Simulation summary

ScAg8 (I4/mmm, no. 139), (1 1 0) surface plane, 6.1 Å thick film by HSE → density of states within about 0.2 eV of the Fermi energy 0.357 states/eV per atom
ReSTe (F-43m), Rh substituting for Re, 1 in 16 by HSE → calculated largest spacing between adjacent energy levels near the Fermi level 0.410 eV, calculated occupied-unoccupied gap 0.410 eV
Si7Ge4Sn3 (Cm) by LDA → calculated largest spacing between adjacent energy levels near the Fermi level 0.234 eV, calculated occupied-unoccupied gap 0.234 eV
antiperovskite Co3PdN, In-for-Pd substitution, substitution level 1/8 by GGA-PBEsol → density of states within about 0.4 eV of the Fermi energy 1.062 states/eV per atom, spin polarization around the Fermi energy -60.53 %, cell spin magnetic moment 36.9 μ_B, largest local spin magnetic moment μ_spin 1.477 μ_B
SnTeS4 (C2/m, no. 12), sheet, 1 monolayer by LDA → mh* (harmonic average over directions) 0.477 m_0
Sr3MgCd3La (I4/mmm, no. 139) by GGA-PBEsol → E_form -0.25 eV per atom
In2GaP2Sb (Imm2, no. 44), (0 1 0) surface plane, 6.3 Å thick film by r²SCAN → valence band maximum below the vacuum level 4.67 eV
Au5Ag4 (I4/mmm, no. 139), neutral Ag self-interstitial, 27-atom supercell, Au-rich conditions by GGA-PBEsol → ΔEf 5.53 eV
TaNb2W3C3 (P3m1), neutral W vacancy (site 1 of 3), 36-atom cell by GGA-PBEsol → density of states within about 0.4 eV of the Fermi energy 0.399 states/eV per atom
MnBi2Te4 (P-1) by GGA-PBEsol (remark: not the ground state) → largest local spin magnetic moment μ_spin 4.247 μ_B; vs experiment: MnBi2Te4 (R-3m): ordered moment = 4.04 μB (for Mn, 10 K, neutron powder diffraction)
CaMn4Ge6 (I-42m, no. 121) by MACE-MPA-0 (machine-learned potential) → mean atomic volume 16.2 A^3/atom
La6GeSe5 (C2/m, no. 12), (0 1 0) surface plane, 12.8 Å thick film by HSE (remark: doubtful: it includes the strain energy of another functional's geometry) → specific surface energy 0.81 J/m²
MgSeO4 (I-4, no. 82), (1 0 0) surface plane, 10.8 Å thick film by HSE → EA 4.36 eV
UBiTe (P4/nmm, no. 129), (1 0 0) surface plane, 4.3 Å thick film by GGA-PBEsol → density of states within about 0.2 eV of the Fermi energy 2.571 states/eV per atom, spin polarization around the Fermi energy 94.94 %, largest local spin magnetic moment μ_spin 2.483 μ_B
CaLa4Te5 (I4/mmm), neutral La vacancy (site 1 of 2), 50-atom cell, from the pure elements by MS-PBEl (remark: doubtful: it includes the strain energy of another functional's geometry) → ΔEf 1.37 eV
LaPtI (P-3m1, no. 164), sheet, 2L by LDA+SOC → valence band maximum below the vacuum level 5.27 eV
In5N2As2Sb (Cm, no. 8), neutral In vacancy (site 1 of 5), 30 atoms/cell by r²SCAN → density of states within about 0.4 eV of the Fermi energy 0.278 states/eV per atom
Ru5NiPt2 (C2/m, no. 12) by GGA-PBEsol → mean atomic volume 13.4 A^3/atom
Ti2TaRuAl4 (Pmm2, no. 25), neutral Ti antisite on the Ta site, 32-atom cell, chemical potentials of the pure elements by r2SCAN+SOC (remark: doubtful: it includes the strain energy of another functional's geometry) → ΔEf -0.46 eV
MoP (P3m1, no. 156), Al-for-Mo substitution, substitution level 1/18 by r²SCAN → substitution energy 2.38 eV
ordered Sn0.6Ge0.4SSe (Cm, no. 8) by HSE06+D3(BJ) → calculated smallest valence-to-conduction band gap at the same k-point 1.103 eV
RhPO5 (C2/c, no. 15) by vdW-DF-cx → density of states within about 0.4 eV of the Fermi energy 0.540 states/eV per atom, largest local spin magnetic moment μ_spin 0.001 μ_B
Ag4Al3 (P1, no. 1), neutral Ag vacancy (site 3 of 4), 28-atom supercell, Al-rich conditions by HSE (remark: doubtful: it includes the strain energy of another functional's geometry) → ΔEf 0.55 eV
BaYNO (Pca2_1, no. 29) by HSE → calculated energy band gap 2.87 eV